Simulation summary

a photodiode's simulation (drift-diffusion, with HSE06's gap and AMSET on r²SCAN's bands) predicts that Bi2ZrO4F2 (P21/c) has a photodiode 3 dB bandwidth of 1.25 GHz, a η × f_3dB of 1.25 GHz, a saturation photocurrent density of 559.4 A/cm² and a photodiode quantum efficiency (QE) at 248 nm of 100 %.
derived from AMSET without the carriers' screening of phonons (r²SCAN's bands fitted to HSE06's, with spin-orbit coupling), and from the phonons' Boltzmann equation (r²SCAN+rVV10) gives Sr4PtAs2 (I-42d) (temperature: 300) a figure of merit zT at 900 K and optimal electron doping, with κl scaled from its 300 K value of 1.28.
r²SCAN gives monoclinic Co2Er3Ge4 (C2/m) (remark: 4f moments left out) a net spin moment of 0.00 Bohr magnetons per atom.
r²SCAN+rVV10 predicts that trigonal AgMgTmAs2 (P3m1) has a shear modulus G of 45 GPa and an elastic modulus (E) of 113 GPa.
r²SCAN gives α-AlF3(01-12) a surface energy per unit area of 1.06 J m⁻².
r²SCAN+rVV10 predicts that tetragonal Ag5PO4Se (P4/nmm) has a V/N of 15.3 A^3/atom.
r²SCAN+rVV10 predicts that tetragonal AgCsSe(001) (P4/nmm) has an E_vac − E_VBM of 1.77 eV.
HSE06 predicts that orthorhombic SnCo2Zr2Te (Pmc21) has a calculated band gap of 0.00 eV.
When SnCdP2 (I-42d) is measured, the thermal conductivity is 14 W/(m K) (chalcopyrite, 300 K). Boltzmann equation in r²SCAN gives chalcopyrite SnCdP2 (I-42d) (temperature: 300) a Tr(κL)/3 (r2SCAN, T = 300 K) of 17.1 W m⁻¹ K⁻¹, a 300 K lattice thermal conductivity (LTC) in the lowest-κ direction from r2SCAN Boltzmann transport calculations of 16.90 W m⁻¹ K⁻¹, a κph anisotropy ratio (max/min, 300 K, r2SCAN-BTE) of 1.04, a mean relative phonon linewidth at room temperature (BTE, r2SCAN) of 0.48 % and a ratio of coherence conductivity κc to total lattice thermal conductivity κL at room temperature (BTE with the r2SCAN functional) of 0.60 %.
HSE06 predicts that Pb4Zr3TiO12 (P21) has a net spin moment of 0.00 Bohr magnetons per atom.
As measured, KI (Fm-3m) has a formation enthalpy of -78.3 kcal/mol (NaCl type, 298 K). r²SCAN+rVV10 predicts that cubic KI (Fm-3m) has a heat of formation of -1.69 eV/atom.
r²SCANh gives Hf2TiO6 (Pca21) a static dielectric constant of 29.6.
r²SCAN predicts that fluorite-type CoSi2 has a net spin moment of 0.00 Bohr magnetons per atom.
r²SCAN with the coupling to phonons gives hexagonal Be4MgBa (P6/mmm) (spin-orbit: if heavy) a linear specific heat coefficient γel (r2SCAN, incl. any SOC correction) of 9.04 mJ/(mol K²).
r²SCAN, of the electrons alone, at long wavelengths predicts that tetragonal Ti2LuLaO5S2 (I4mm) has a linear birefringence of 0.005 and a refractive index of 2.502.
HSE06 gives rhombohedral NbTiCd2O6 (R-3) a calculated direct gap Eg^dir of 3.07 eV, a calculated band gap with SOC of 3.00 eV and a signed distance to the hull of all other phases (positive above) of 21 meV atom⁻¹.
HSE06 gives TlTaO3 (R-3) a V/N of 20.6 A^3/atom.
PBEsol predicts that rhombohedral In2Ti5C3 (R-3m) has a V/N of 13.7 A^3/atom.
r²SCAN predicts that the (111) surface of Ba2BiCdO6 (Fm-3m) has a WF of 4.15 eV.
r²SCAN predicts that Ba2CeCd2As4 (R-3m) has a V/N of 29.2 A^3/atom.
Boltzmann equation in PET-MAD, on a structure that the potential relaxed and DFT didn't gives tetragonal TlLiTe2 (I-42d) (temperature: 300) a relative coherence contribution to the lattice thermal conductivity at room temperature (BTE, machine-learned potential) of 5.00 %, a proportion of heat-carrying phonon scattering due to 4-phonon interactions at room temperature (Peierls-Boltzmann equation, machine-learning force field) of 22.0 %, a cutoff MFP giving half of the total lattice thermal conductivity at room temperature by the BTE with a machine-learned force field of 43.7 nm, a κph(300 K) along a from Boltzmann transport with a machine-learned force field of 0.99 W m⁻¹ K⁻¹, a κ_lat along the b axis at room temperature from the phonon Boltzmann equation with a machine-learned potential of 0.99 W m⁻¹ K⁻¹ and a c-axis κ_lat at room temperature from Boltzmann transport with a machine-learned force field of 1.08 W m⁻¹ K⁻¹.
r²SCAN+rVV10 gives hexagonal Li2Te (P63/mmc) a calculated band gap of 2.44 eV.
r²SCAN with the gap of HSE06, with independent particles gives ZrTiNb2O6N2 (P-1) an extinction coefficient κ of the film at a wavelength of 532 nm of 0.00 and a Re(ñ) of the film at 532 nm of 2.57.
Experimentally, LiGe (I41/a) has a volume of 17.23 Å³/atom (293 K, diffraction). PBEsol predicts that orthorhombic LiGe (Cmcm) has a V/N of 16.6 A^3/atom.